According to r²SCAN, SiO2 in I41/amd has a ΔE (vs. I-42d phase) of 211.5 meV per atom. At the r²SCAN level, Hf2ZrO6 in P-3m1 (at 10 GPa) shows a mean atomic volume of 10.4 Å³ per atom. At the GGA-PBE level, Zr2CrCN2 in P-3m1 shows a near-Fermi-level density of states (DOS, window half-width ≈ 0.2 eV) of 0.267 states/eV per atom, an electron spin polarization in an energy window around EF of -30.83 %, a highest spin moment of any atom of 2.406 Bohr magnetons, a directionally averaged bare plasma frequency of 4.780 eV, a bare in-plane plasma frequency ωp,ab of 4.812 eV and a Drude plasma energy ħω_p along the c axis of 4.716 eV. At the GGA-PBE level, SrAl2ZrO6 in P4/mmm shows a ΔHf of -2.93 eV atom⁻¹. According to MACE-MPA-0 (machine-learned potential), ordered In0.8Al0.2P0.4Sb0.6 in Imm2 (-1% biaxial strain in the (001) plane) has a mean atomic volume of 30.3 Å³ per atom. At the GGA-PBEsol level, m-HfO2 (+3% biaxial strain in the (001) plane) shows a mean atomic volume of 11.7 Å³ per atom. In experiments on unstrained HfO2 (P21/c), the volume is 11.53 Å³/atom (diffraction). At the GGA-PBEsol level, Au2O3F in R-3m shows a density of 8.082 g cm⁻³, a ⟨dNN⟩ of 2.103 angstrom, a lattice constant a of 6.720 angstrom, a cell length c of 14.53 angstrom and a mean F-site bond distance (CN = 6) of 2.688 angstrom. According to PET-MAD-S 1.6 (machine-learned potential), In2GaN3 in P3m1 has a modulus of rigidity (Hill average) of 64.06 GPa, a Hill Young's modulus EH of 168.2 GPa, an elastic modulus C11 of 249.6 GPa, an elastic modulus C12 of 102.3 GPa, an elastic modulus C13 of 84.89 GPa and an elastic modulus C33 of 304.5 GPa. According to PET-OMat-S (machine-learned potential), FeCo2Pd in P4/mmm has a K0 of 169 GPa. At the GGA-PBE level, Pb3Si3N8 in Pm shows a mean atomic volume of 14.3 Å³ per atom. At the GGA-PBE level, Hf2TiNb2N5 in Immm (+2.25% biaxial strain in the (010) plane, other dimensions held) shows a near-Fermi-level density of states (DOS, window half-width ≈ 0.2 eV) of 0.444 states/eV per atom, a strain energy of 22.56 meV per atom and an average in-plane stress (σxx + σyy)/2 (tensile > 0) of 13.69 GPa. According to r²SCAN, cubic LuH2 (-0.5% biaxial strain in the (111) plane) has a lowest zone-center optical phonon frequency (negative if imaginary) of 1004 1/cm. According to MEAM (force field), NiFe in Pm-3m has a ΔE relative to the CuPt-type structure of 19.59 meV per atom. At the WC level, In4SeS3 in Pm (+1.2% shear strain between [001] and [010]) shows a direction-averaged hole mass mh (harmonic mean) of 0.304 m0. At the GGA-PBE level, TiC in P63/mmc shows a near-Fermi-level density of states (DOS, window half-width ≈ 0.2 eV) of 0.125 states/eV per atom. According to EAM (force field), Ni3Cu5 in P2/m (-0.75% biaxial strain in the (010) plane) has a strain energy of 1.179 meV per atom and an average in-plane stress (σxx + σyy)/2 (tensile > 0) of -2.190 GPa.